barium cadmium phosphide (BaCd2P2) (#164) | RPBE | theoretical minimum direct energy gap 0.844 eV; vs measured: band gap 1.46 eV (powder, photoluminescence)
α-cristobalite GeO2, (001) surface, d_slab = 9.1 Å | PBE | theoretical minimum direct energy gap 2.087 eV; vs measured: bulk GeO2 (rutile, P42/mnm): band gap 4.6 eV
SnGeSi (C2/m), (100) surface, 12.4 Å film, hydrogen-capped | HSE06 | theoretical minimum direct energy gap 1.380 eV
clausthalite (PbSe) | PBEsol | theoretical minimum direct energy gap 0.173 eV; vs measured: smallest direct gap 0.29 eV (rocksalt, 300 K, direct)
scheelite CaWO4, (001) surface, d_slab = 5.8 Å | HSE06@PBE | theoretical minimum direct energy gap 6.093 eV
aluminum indium antimonide (Al5InSb6) (#157), (10-10) surface, d_slab = 19.6 Å | PBE+D4 | theoretical minimum direct energy gap 1.149 eV
In2AlP3 (Cc), (010) surface, 12.2 Å film | HSE06@PBE | theoretical minimum direct energy gap 2.268 eV
gallium aluminum nitride (GaAl2N3) (#36) | HSE06@PBE | theoretical minimum direct energy gap 4.762 eV; vs measured: GaAl2N3 (alloy, P63mc): band gap 4.87 eV (film, optical transmittance and reflectance)
BN (#187), two-dimensional structure, 1-layer | optB88-vdW | theoretical minimum direct energy gap 4.623 eV; vs measured: BN (hexagonal (layered), P63/mmc): smallest direct gap 6.42 eV (film, 300 K, photocurrent excitation spectroscopy)
InGaO3 (R-3), (0001) surface, 18.8 Å film | PW91 | theoretical minimum direct energy gap 1.767 eV; vs measured: bulk InGaO3 (β-Ga2O3 type, C2/m): band gap 3.3 eV (approximate)
Al4PAsSb2 (#8), (010) surface, d_slab = 6.2 Å | HSE06 (remark: doubtful: the step to a band edge, which was taken from another method's bands, may not hold here) | theoretical minimum direct energy gap 0.738 eV
alpha-quartz SiO2 (P3221), (0001) surface, 5.4 Å film | HSE06@PBE | theoretical minimum direct energy gap 5.556 eV; vs measured: bulk SiO2 (P42/mnm): optical gap 8.75 eV (single crystal, 290 K, optical absorption threshold)
sodium chloride (NaCl), (110) surface, d_slab = 5.9 Å | r2SCAN+D3(BJ) | theoretical minimum direct energy gap 4.882 eV; vs measured: bulk NaCl (rock-salt, Fm-3m): band gap 8.5 eV (approximate)
sinoite (Si2N2O), (110) surface, d_slab = 9.4 Å | PBE0 | theoretical minimum direct energy gap 6.096 eV
corundum-type In2O3 (#167) | LDA | theoretical minimum direct energy gap 0.903 eV; vs measured: In2O3 (cubic, Ia-3): band gap 2.8 eV (direct)
B2NP (R3m), (11-20) surface, 8.7 Å film | revPBE | theoretical minimum direct energy gap 1.082 eV